Simulation summary

Task: estimate the LDA result for Sr4Cu3Pd (No. 6).
Answer: calculated electronic band gap 0.00 eV

Task: estimate the HSE06+D3 result for an ultrathin sheet of Al2Te5 (No. 12) (number of layers: 3).
Answer: calculated electronic band gap 1.62 eV

Task: estimate the LDA result for Hf2VC3(10-10) (No. 164) (5.5 Å thick film).
Answer: calculated electronic band gap 0.00 eV

Q: What does r2SCAN+D3(BJ) give for the (001) surface of Li2WO4-IV (C2/c) (12.5 Å film)?
A: The calculated electronic band gap is 4.33 eV.
Experimentally, bulk Li2WO4 (R-3) has an optical gap of 4.1 eV (direct-transition Tauc fit, Kubelka-Munk Tauc plot).

Q: What does HISS give for MoCu5 (No. 155)?
A: The calculated electronic band gap is 0.00 eV.

Task: estimate the HSE06 result for Ti2NiPtGe2 (No. 115).
Answer: calculated electronic band gap 0.61 eV

Q: What does LDA give for the (010) surface of CdHg2Se3 (Cc) (6.5 Å film)?
A: The calculated electronic band gap is 1.03 eV.

Q: What does N12 give for CrGeO4(110) (No. 109) (8.8 Å thick film)?
A: The calculated electronic band gap is 0.00 eV.

Task: estimate the HSE06 result for Pt4AgPdGe2 (Cm).
Answer: calculated electronic band gap 0.00 eV

Task: estimate the HSE06 result for Sc8Pd4AgHgIn2 (No. 10).
Answer: calculated electronic band gap 0.00 eV

Task: estimate the HSE06 result for the (100) surface of Ca2Au2Cu (Immm) (8.4 Å film).
Answer: calculated electronic band gap 0.00 eV

Task: estimate the HSE06 result for BaSr3Ni2H8 (No. 38).
Answer: calculated electronic band gap 0.49 eV

Task: estimate the WC result for MgZrSb (No. 129).
Answer: calculated electronic band gap 0.00 eV

Q: What does HSE06 give for SrGe2I6 (No. 12)?
A: The calculated electronic band gap is 2.95 eV.

Q: What does HSE06 give for KAgInCl6(100) (No. 5) (13.8 Å thick film) (remark: doubtful: the gap is so narrow that the bands may be crossed or inverted)?
A: The calculated electronic band gap is 0.04 eV.

Q: What does vdW-DF3-opt2 give for CaY3Bi4 (No. 13)?
A: The calculated electronic band gap is 0.00 eV.

Task: estimate the r2SCAN result for Sr3CaAu2P2 (No. 8).
Answer: calculated electronic band gap 0.59 eV

Q: What does r2SCAN+SOC give for ZrFeRhGa (No. 216)?
A: The calculated electronic band gap is 0.00 eV.

Q: What does HSE06 give for LaRhSn2 (No. 63)?
A: The calculated electronic band gap is 0.00 eV.

Task: estimate the HSEsol+SOC result for the (11-20) surface of BaSrIrGa (R3m) (8.7 Å film).
Answer: calculated electronic band gap 0.00 eV

Task: estimate the PBEsol result for the (001) surface of Mg2Ni4C (I41/amd) (11.2 Å film).
Answer: calculated electronic band gap 0.00 eV

Q: What does HSE06 give for In3GaAl4As8 (No. 6)?
A: The calculated electronic band gap is 1.38 eV.

Task: estimate the HSE06 result for Ru2Co3 (No. 12).
Answer: calculated electronic band gap 0.00 eV

Q: What does r2SCAN+D3(BJ) give for ordered Ba0.75Sr0.25O2 (No. 71)?
A: The calculated electronic band gap is 2.88 eV.

Task: estimate the HSE06 result for Pb7S5Se2 (No. 2).
Answer: calculated electronic band gap 0.82 eV

Q: What does r2SCAN+SOC give for MgAu2Ga(10-10) (No. 194) (7.6 Å thick film)?
A: The calculated electronic band gap is 0.00 eV.

Task: estimate the TM result for BaNCOI (No. 62).
Answer: calculated electronic band gap 4.62 eV

Q: What does HISS give for the (11-20) surface of InGaF6 (R-3) (7.8 Å film)?
A: The calculated electronic band gap is 6.92 eV.

Q: What does PBEsol give for IrCo4(110) (No. 87) (7.9 Å thick film)?
A: The calculated electronic band gap is 0.00 eV.

Q: What does HSEsol give for Sc5SiSe4(100) (No. 87) (12.8 Å thick film)?
A: The calculated electronic band gap is 0.00 eV.

Task: estimate the HSEsol result for zinc cyanamide(11-20) (No. 166) (9.7 Å thick film).
Answer: calculated electronic band gap 3.13 eV
Experiment gives bulk ZnCN2 (I-42d) a band gap of 4.32 eV (indirect gap).

Q: What does HSE12 give for BaPtTe(11-20) (No. 194) (4.6 Å thick film)?
A: The calculated electronic band gap is 0.87 eV.